Calculated properties

delafossite CuInO2 (R-3m), +1% uniaxial strain along [0001]
functional: PET-MAD-S 1.6+D3(BJ) (machine-learned potential)
strain energy: 1.020 meV/atom
uniaxial stress (tension positive): 2.494 GPa

AlCuSTe (Cc, monoclinic)
functional: r2SCAN
remark: without LO-TO splitting
top zone-centre optical mode: 413 1/cm

TiCrN (P4/nmm)
functional: HISS
volume per atom: 10.0 Å³/atom

ordered Zn0.4Cd0.6S0.6Se0.4 (R3m, rhombohedral)
functional: r2SCAN
electron effective mass: 0.14 mₑ

K2TeBr6 (I4/m, tetragonal)
functional: PBEsol
calculated band gap E_g: 2.09 eV
measured: K2TeBr6 (P21/c): optical gap 2.17 eV (optical)

Au4RhSc (C2/m, monoclinic)
functional: HSE06
remark: doubtful: it includes the strain energy of another functional's geometry
E_form: -0.41 eV per atom

GaInZn4O7 (P63/mmc, hexagonal)
functional: SevenNet-0 (machine-learned potential)
volume per atom: 12.3 Å³/atom

AlLiSe2 (R-3m, rhombohedral)
functional: SCAN
volume per atom: 18.7 Å³/atom

Ni2ScSi2 (I4/mmm, tetragonal)
functional: HSE06
mean density of states in a window of roughly ±0.2 eV centred on E_F: 0.447 states/eV per atom

Ta3Si2 (P4/mbm, tetragonal)
functional: PET-OMat-S (machine-learned potential)
elastic stiffness coefficient c44: 131.6 GPa
highest Γ-point phonon frequency of the simulation cell: 445.0 1/cm
Poisson's ratio (Voigt–Reuss–Hill average): 0.270
polycrystalline P-wave velocity: 5.324 km/s
transverse elastic wave velocity in the polycrystal: 2.991 km/s
θ_D from elastic constants: 394.4 K

TaAgPtPd (I-4m2), on the lattice of TaRhPtPd
functional: PBEsol
mean density of states in a window of roughly ±0.2 eV centred on E_F: 0.889 states/eV per atom
mean magnitude of the group velocity on the Fermi surface: 2.424 10⁵ m/s
polarization-averaged intraband plasma energy: 3.874 eV
intraband plasma frequency ω_p (E ∥ ab): 4.330 eV
free-carrier plasma energy in the c direction: 2.744 eV
orientation-averaged ρλ product: 11.04 10⁻¹⁶ Ω m²

scheelite-type MoSrO4 (I41/a, tetragonal)
functional: PET-OMAD-S (machine-learned potential)
volume per atom: 14.4 Å³/atom
measured: volume 14.59 Å³/atom (diffraction)

CuY2Mg (P4/mmm, tetragonal), on the lattice of MgY2Ag
functional: PBEsol
mean density of states in a window of roughly ±0.2 eV centred on E_F: 1.129 states/eV per atom
mean magnitude of the group velocity on the Fermi surface: 2.560 10⁵ m/s
polarization-averaged intraband plasma energy: 3.396 eV
intraband plasma frequency ω_p (E ∥ ab): 3.616 eV
free-carrier plasma energy in the c direction: 2.908 eV
orientation-averaged ρλ product: 14.45 10⁻¹⁶ Ω m²

ordered Sc0.5In0.25Al0.25N (P4mm, tetragonal)
functional: r2SCAN
electron effective mass: 0.31 mₑ

HfMo2SiC4 (P3m1)
functional: PBEsol
calculated band gap E_g: 0.00 eV

Co2Mn (Fd-3m, cubic)
functional: r2SCAN
E_form: -0.12 eV per atom

CrRb3O3F3 (R3, rhombohedral), on the lattice of Rb3MoO3F3
functional: r2SCAN
frequency of the lowest Γ-point optical mode (negative values denote imaginary frequencies): 61.72 1/cm

ordered Cd0.5Hg0.5S (R3m, rhombohedral)
functional: HSE06
remark: without LO-TO splitting
top zone-centre optical mode: 294 1/cm

Pt2LaAs2 (I4/mmm, tetragonal)
functional: PBEsol
E_form: -0.91 eV per atom

HfSc2N (Immm, orthorhombic)
functional: r2SCAN+SOC
volume per atom: 18.1 Å³/atom

PtSSe (P2/m, monoclinic)
functional: rVV10
mean density of states in a window of roughly ±0.4 eV centred on E_F: 0.203 states/eV per atom

Zr4C3N (Cmmm, orthorhombic)
functional: LDA
E_form: -1.28 eV per atom

ordered Ta0.75Nb0.25W0.5Mo0.5 (I4mm, tetragonal)
functional: MACE-MPA-0 (machine-learned potential)
Hill shear modulus: 84.42 GPa
aggregate Young's modulus Y (VRH): 230.1 GPa
highest Γ-point phonon frequency of the simulation cell: 225.9 1/cm
mixing energy relative to Ta2WMo and Nb2WMo in the P4/mmm structure: 1.327 meV/atom
Poisson's ratio (Voigt–Reuss–Hill average): 0.363
polycrystalline P-wave velocity: 5.183 km/s

TaLaSrBaO6 (Cm, monoclinic)
functional: mBEEF
volume per atom: 15.7 Å³/atom